In the lab, LaFe4Sb12 (Im-3) shows a bulk modulus of 89 GPa (skutterudite, 298 K, 99% dense). Calculations on filled skutterudite LaFe$_{4}$Sb$_{12}$ with BLYP yield a bulk modulus K of 68 GPa. Measurements on PbCrO4 (P21/c) find a bulk modulus of 57 GPa (powder, 295 K, X-ray diffraction in a diamond cell). With PBE0, Reuss's bound, as under hydrostatic pressure, we obtain for PbCrO4 (P21/c) a bulk modulus K of 32 GPa. Experimentally, Ag (Fm-3m) has a bulk modulus of 100.7 GPa (fcc). Calculations on Ag (Fm$\bar{3}$m) with HSE06 yield a bulk modulus K of 87 GPa. As measured, BaMgF4 (Cmc21) has a bulk modulus of 60.65 GPa (orthorhombic, 293 K, adiabatic, Hill average of measured single-crystal constants, ultrasonic pulse). Calculations on BaMgF4 (Cmc21) with r²SCAN yield a bulk modulus K of 61 GPa. In the lab, Mn3Al2Si3O12 (Ia-3d) shows a bulk modulus of 178.8 GPa (spessartite, garnet, single crystal, 298 K, adiabatic, 95 mol% spessartite). Calculations on Mn3Al2Si3O12 (Ia-3d) with BLYP yield a bulk modulus K of 150 GPa. Experimentally, ZrSiO4 (I41/amd) has a bulk modulus of 223.9 GPa (zircon, 298 K, adiabatic). With rVV10, we obtain for zircon-type ZrSiO$_{4}$ a bulk modulus K of 208 GPa. Experimentally, NiAl (Pm-3m) has a bulk modulus of 158 GPa. With r2SCAN+D4, we obtain for B2 NiAl a bulk modulus K of 182 GPa. Experimentally, ErVO4 (I41/amd) has a bulk modulus of 134 GPa (single crystal, single-crystal XRD in helium). With BLYP, we obtain for ErVO$_{4}$ (I4$_{1}$/amd) a bulk modulus K of 126 GPa. Calculations on Na$_{3}$Li(SO$_{4}$)$_{2}$·6H$_{2}$O (R3c) with HSE06+D3 yield a bulk modulus K of 36 GPa. Experimentally, LiNbO3 (R3c) has a bulk modulus of 115.4 GPa (single crystal, 298 K, constant E, Reuss value from measured single-crystal elastic constants). With r²SCAN, we obtain for trigonal LiNbO$_{3}$ a bulk modulus K of 117 GPa. In experiments on TiNiSn (F-43m), the bulk modulus is 124.9 GPa. Calculations on half-Heusler TiNiSn (r²SCAN-relaxed geometry) with RPA yield a bulk modulus K of 118 GPa. Experiment gives Cu3Au (Pm-3m) a bulk modulus of 152 GPa. With revTPSS, we obtain for L12 Cu3Au (Pm-3m) a bulk modulus K of 175 GPa. When Mg2Si (Fm-3m) is measured, the bulk modulus is 55 GPa. Calculations on Mg$_{2}$Si (Fm$\bar{3}$m) with r2SCAN+D3 yield a bulk modulus K of 60 GPa. As measured, Mg3Al2Si3O12 (Ia-3d) has a bulk modulus of 166 GPa (garnet (pyrope)). With r²SCAN, we obtain for Mg3Al2Si3O12 (Ia-3d) a bulk modulus K of 175 GPa. When NiSO4·H2O (C2/c) is measured, the bulk modulus is 63.4 GPa (single crystal, single-crystal XRD in a diamond-anvil cell to 2.3 GPa). With PBE, we obtain for NiSO$_{4}$·H$_{2}$O (C2/c) a bulk modulus K of 61 GPa. In experiments on Lu2O3 (Ia-3), the bulk modulus is 144 GPa (powder, equation of state). Calculations on cubic Lu$_{2}$O$_{3}$ with PBE yield a bulk modulus K of 148 GPa. In the lab, GeO2 (P42/mnm) shows a bulk modulus of 258 GPa (argutite, isothermal). Calculations on rutile GeO$_{2}$ with AM05 yield a bulk modulus K of 224 GPa. Experimentally, Er (P63/mmc) has a bulk modulus of 44.4 GPa (hexagonal). With LAK, we obtain for hcp Er a bulk modulus K of 46 GPa. Experiment gives CoAs3 (Im-3) a bulk modulus of 101 GPa (skutterudite). Calculations on skutterudite CoAs$_{3}$ with HSE06 yield a bulk modulus K of 125 GPa. In the lab, TmPO4 (I41/amd) shows a bulk modulus of 144 GPa (zircon, 300 K, high-pressure XRD). With BLYP, Reuss's bound, as under hydrostatic pressure, we obtain for TmPO$_{4}$ (I4$_{1}$/amd) a bulk modulus K of 130 GPa. Experiment gives BaO (Fm-3m) a bulk modulus of 70.7 GPa (298 K, adiabatic). Calculations on rock-salt BaO (Fm$\bar{3}$m) with AM05 yield a bulk modulus K of 73 GPa. Experimentally, Mg2Ge (Fm-3m) has a bulk modulus of 54.6 GPa (Voigt average from measured stiffnesses). Calculations on cubic Mg$_{2}$Ge with B3LYP yield a bulk modulus K of 52 GPa. In experiments on TiN (Fm-3m), the bulk modulus is 292 GPa. Calculations on rock-salt TiN (Fm-3m) with HSE06+D3 yield a bulk modulus K of 338 GPa. With B3LYP, Reuss's bound, as under hydrostatic pressure, we obtain for NaCaB5O6(OH)6·5H2O (P-1) a bulk modulus K of 29 GPa.